1. Ca<sub>7</sub>SnMo<sub>8</sub>O<sub>32</sub> (No. 82), element: Sn: r2SCAN, harmonic r2SCAN rms vibrational amplitude of Sn per Cartesian direction at 298 K 0.143 angstrom
2. CuBeGaSe<sub>3</sub> (No. 20), (130) facet: r2SCAN+rVV10 ionization energy (IE) calculated with a semilocal XC functional 5.23 eV, semilocal EA 3.66 eV
3. ZrFe<sub>5</sub>Si<sub>3</sub> (No. 176): r2SCAN volume per atom 13.0 Å³/atom
4. alpha-Na<sub>2</sub>CO<sub>3</sub>, (10-12) facet: r2SCAN+rVV10 (remark: perhaps lowered by a distortion) γ<sub>surf</sub> 0.51 J/m2
5. AgZnGaS3 (Cm): G0W0 with spin-orbit coupling calculated E<sub>g</sub> 2.10 eV
6. NdAg2Zn3 (No. 191): r2SCAN volume per atom 18.6 Å³/atom
7. Sc<sub>8</sub>Co<sub>2</sub>Ru (No. 12): r2SCAN+rVV10 formation energy -0.20 eV per atom
8. Hf<sub>2</sub>TcPt (No. 225): r2SCAN formation energy -0.82 eV per atom
9. BiScTe<sub>3</sub> (No. 160): r2SCAN density 6.33 g/cc, ΔE vs. competing phases 25 meV per atom, E<sub>coh</sub> per atom 3.45 eV per atom
10. ScAl<sub>15</sub>Si<sub>8</sub>Se<sub>8</sub> (No. 5): r2SCANh calculated E<sub>g</sub> 1.85 eV
11. YNbN2 (P63/mmc): r2SCAN density 7.16 g/cc, E<sub>coh</sub> per atom 6.68 eV per atom
12. Y<sub>2</sub>Ti<sub>2</sub>O<sub>5</sub>S<sub>2</sub> (No. 139): r2SCAN shear modulus of elasticity 67 GPa, elastic modulus (E) 175 GPa
13. ZnCN2 (R-3m): r2SCAN+rVV10 shear modulus of elasticity 31 GPa, elastic modulus (E) 87 GPa
14. PbSnTe<sub>2</sub> (No. 166): HSE06 calculated E<sub>g</sub> 0.66 eV
15. ScAl (Cmcm): r2SCAN volume per atom 20.1 Å³/atom
16. Ca<sub>3</sub>MgTe<sub>4</sub> (No. 166): HSE06 calculated smallest direct gap 3.24 eV, calculated band gap with SOC 2.09 eV
17. Ti<sub>8</sub>C<sub>2</sub>N<sub>3</sub> (No. 12): PBEsol formation energy -1.31 eV per atom
18. alpha-Cu3V2O8 (P-1), (011) surface, on: cation: r2SCAN+U adsorption energy of CO at a cation site -0.26 eV, adsorption energy of H<sub>2</sub>O at a cation site -0.75 eV, relative energy of adsorption ΔE<sub>ad</sub>(CO) − ΔE<sub>ad</sub>(H<sub>2</sub>O) at a surface metal or metalloid ion 0.49 eV
19. HfZr<sub>2</sub>N (No. 20): r2SCAN+rVV10 mean surface energy of the equilibrium morphology 2.30 J/m2, flatness of the Wulff construction 1.035, particle elongation (Gibbs–Wulff construction) 1.07, Wulff shape sphericity Ψ 0.96, formation energy of a 5-nanometer particle -0.758 eV per atom
20. Sc<sub>4</sub>ZrO (No. 15): r2SCAN+rVV10 density 4.04 g/cc, ΔE vs. competing phases 28 meV per atom, E<sub>coh</sub> per atom 5.35 eV per atom, DOS(E<sub>F</sub>) 1.01 per eV per atom
21. Cu<sub>2</sub>Hg<sub>3</sub>S<sub>4</sub> (No. 14): r2SCAN density 6.91 g/cc, ΔE vs. competing phases 67 meV per atom, E<sub>coh</sub> per atom 2.50 eV per atom
22. monazite-type BiPO<sub>4</sub> (No. 14): HSE06 calculated smallest direct gap 5.43 eV, calculated band gap with SOC 4.63 eV [expt.: band gap = 3.92 eV (powder, diffuse reflectance)]
23. HfCoSi (Pnma), (201) surface: r2SCAN γ<sub>surf</sub> 2.42 J/m2
24. KNaSiF<sub>6</sub> (No. 62): r2SCAN calculated smallest direct gap 8.25 eV
25. V<sub>2</sub>SnC MAX phase: r2SCAN volume per atom 13.5 Å³/atom
26. ZnSb<sub>4</sub>(NH<sub>3</sub>)<sub>6</sub>S<sub>7</sub> (No. 2): r2SCAN+D4 bulk modulus B<sub>0</sub> 19 GPa
27. Sm<sub>2</sub>TlTe (No. 166): r2SCAN+rVV10 shear modulus of elasticity 27 GPa, elastic modulus (E) 70 GPa
28. ordered ZnTe<sub>0.25</sub>Se<sub>0.75</sub> (No. 160), (11-20) facet: the study of adsorption in HSE06+D4 (starting from r2SCAN+rVV10's structures) HSE06-D4 adsorption energy of CO -0.39 eV
29. Rb<sub>2</sub>AgPS<sub>4</sub> (No. 2): an optimally tuned hybrid with spin-orbit coupling calculated E<sub>g</sub> 4.53 eV [expt.: band gap = 2.6 eV (298 K, diffuse reflectance)]
30. URhGe (No. 62): r2SCAN formation energy -0.74 eV per atom
31. Zr<sub>5</sub>N (No. 15), nonmagnetic calculation: r2SCAN formation energy -0.68 eV per atom
32. Y3MgO (Pm-3m): r2SCAN+rVV10 shear modulus of elasticity 54 GPa, elastic modulus (E) 130 GPa